## intermetallic Mg7Mn (Fm-3m, #225), on the lattice of Mg7Ti
MACE-MPA-0 (machine-learned potential) results
polycrystalline shear modulus in the Voigt-Reuss-Hill approximation: 18.36 GPa
Hill-averaged Young's modulus: 47.64 GPa
single-crystal elastic constant C11: 50.66 GPa
single-crystal elastic constant C12: 33.50 GPa
single-crystal elastic constant C44: 30.37 GPa
ν_VRH: 0.298

## cesium potassium manganese hydride (CsKMnH6) (F-43m, #216)
DFT (PBEsol) results
polycrystalline shear modulus in the Voigt-Reuss-Hill approximation: 5.83 GPa
Hill-averaged Young's modulus: 15.38 GPa
single-crystal elastic constant C11: 23.30 GPa
single-crystal elastic constant C12: 9.49 GPa
single-crystal elastic constant C44: 5.21 GPa
maximum site-projected spin moment: 3.061 μB

## W2SiC (P4/mmm, #123), on the lattice of Ta2SiC
PET-OMAD-S (machine-learned potential) results
polycrystalline shear modulus in the Voigt-Reuss-Hill approximation: 50.21 GPa
Hill-averaged Young's modulus: 138.6 GPa
single-crystal elastic constant C11: 253.7 GPa
single-crystal elastic constant C12: 211.7 GPa
single-crystal elastic constant C13: 111.2 GPa
single-crystal elastic constant C33: 354.4 GPa

## CdZnGa4O8 (F-43m)
SevenNet-l3i5 (machine-learned potential) results
polycrystalline shear modulus in the Voigt-Reuss-Hill approximation: 57.25 GPa
Hill-averaged Young's modulus: 153.8 GPa
single-crystal elastic constant C11: 207.4 GPa
single-crystal elastic constant C12: 141.6 GPa
single-crystal elastic constant C44: 82.92 GPa
ν_VRH: 0.343

## ZrSnCl8 (P2)
PBE+D3(BJ) results
polycrystalline shear modulus in the Voigt-Reuss-Hill approximation: 6.23 GPa
Hill-averaged Young's modulus: 15.78 GPa
ν_VRH: 0.267

## double perovskite NbScBa2O6
DFT (PBEsol) results
polycrystalline shear modulus in the Voigt-Reuss-Hill approximation: 98.89 GPa
Hill-averaged Young's modulus: 246.0 GPa
ν_VRH: 0.244
longitudinal sound velocity v_l (polycrystalline): 6.916 km/s
speed of sound (shear waves, polycrystal): 4.026 km/s

## ordered Cs0.5Na0.5F (R-3m, #166)
SevenNet-0+D3(BJ) (machine-learned potential) results
polycrystalline shear modulus in the Voigt-Reuss-Hill approximation: 15.27 GPa
Hill-averaged Young's modulus: 39.39 GPa
single-crystal elastic constant C11: 47.60 GPa
single-crystal elastic constant C12: 23.59 GPa
single-crystal elastic constant C13: 21.03 GPa
single-crystal elastic constant C33: 54.30 GPa

## Cs4WTeO6 (P3)
DFT-LDA results
polycrystalline shear modulus in the Voigt-Reuss-Hill approximation: 5.47 GPa
Hill-averaged Young's modulus: 15.35 GPa
single-crystal elastic constant C11: 43.26 GPa
single-crystal elastic constant C12: 23.44 GPa
single-crystal elastic constant C13: 17.72 GPa

## intermetallic MoCd6 (Fm-3m, #225)
MACE-MPA-0 (machine-learned potential) results
polycrystalline shear modulus in the Voigt-Reuss-Hill approximation: 34.39 GPa
Hill-averaged Young's modulus: 89.74 GPa
single-crystal elastic constant C11: 108.6 GPa
single-crystal elastic constant C12: 60.62 GPa
single-crystal elastic constant C44: 43.80 GPa

## rock-salt TaC (Fm-3m)
PET-OMat-S (machine-learned potential) results
polycrystalline shear modulus in the Voigt-Reuss-Hill approximation: 178.6 GPa
Hill-averaged Young's modulus: 452.4 GPa
single-crystal elastic constant C11: 666.8 GPa
single-crystal elastic constant C12: 151.2 GPa
single-crystal elastic constant C44: 139.1 GPa
measured: shear modulus = 216 GPa (room-temperature experiment of Brown et al. 1966), Young's modulus = 550 GPa, C11 = 550 GPa (B1, single crystal, neutron data), C12 = 150 GPa (B1, single crystal, neutron data), C44 = 153 GPa (B1, single crystal, ultrasonics)

## Mg3SeTe2 (P3m1, #156)
DFT (PBEsol) results
polycrystalline shear modulus in the Voigt-Reuss-Hill approximation: 12.48 GPa
Hill-averaged Young's modulus: 33.82 GPa
single-crystal elastic constant C11: 59.15 GPa
single-crystal elastic constant C12: 30.05 GPa
single-crystal elastic constant C13: 26.98 GPa

## barium zirconium tin oxide (Ba2ZrSnO6) (P4/mmm, #123)
MACE-MPA-0 (machine-learned potential) results
polycrystalline shear modulus in the Voigt-Reuss-Hill approximation: 82.98 GPa
Hill-averaged Young's modulus: 207.5 GPa
single-crystal elastic constant C11: 250.3 GPa
single-crystal elastic constant C12: 91.16 GPa
single-crystal elastic constant C13: 77.96 GPa
single-crystal elastic constant C33: 251.9 GPa